Ge₅Sn₂ in #2; HSE06; density of states within about 0.4 eV of the Fermi energy 0.033 states/eV per atom
(100)-oriented BH₄K surface in #137, 9.3 Å film; HSE06; theoretical bandgap 6.5 eV
Si₈Ti₅Zr₃ in #6; TPSS; density of states within about 0.4 eV of the Fermi energy 0.377 states/eV per atom
Fe₃GeSn₂ in #191, indium dopant on a germanium site, 1 in 6; SCAN+rVV10 (remark: not the ground state; doubtful: it includes the strain energy of another functional's geometry); energy of substitution 0.0 eV
AlCuNi₂ in #47; WC (remark: doubtful: it includes the strain energy of another functional's geometry); enthalpy of formation -0.4 eV/atom; vs lab value: AlCuNi2 (alloy, Pm-3m): formation enthalpy -155.6 kJ/mol (high-temperature direct reaction calorimetry)
WFeCo2 in P4/mmm, Ti substituting for W, 1 in 8; PBEsol; density of states within about 0.4 eV of the Fermi energy 1.049 states/eV per atom
(100)-oriented NpPd₂Si₂ surface in #139, 4.0 Å film; HSE06 (remark: not the ground state); net magnetization 0.8 Bohr magnetons per atom
(112̄0)-oriented AlBaPdZn surface in #160, 4.4 Å film; PBEsol; electron work function 3.2 eV
Ba₂N in #166; HSE06; theoretical bandgap 0.0 eV; vs lab value: band gap 0 eV (metallic, no gap)
Ga₃LaMg₄ in #123, neutral gallium vacancy (8-fold site), 32-atom cell, from the pure elements; OFR2 (remark: doubtful: it includes the strain energy of another functional's geometry); ΔE_f 1.4 eV
Pt₃S₂Se₃Te in #8; BEEF-vdW; density of states within about 0.2 eV of the Fermi energy 0.152 states/eV per atom
MoNi2Si3 in R3m, Re substituting for Mo, 1 in 4; PET-OMat-S (machine-learned potential); energy of substitution 0.6 eV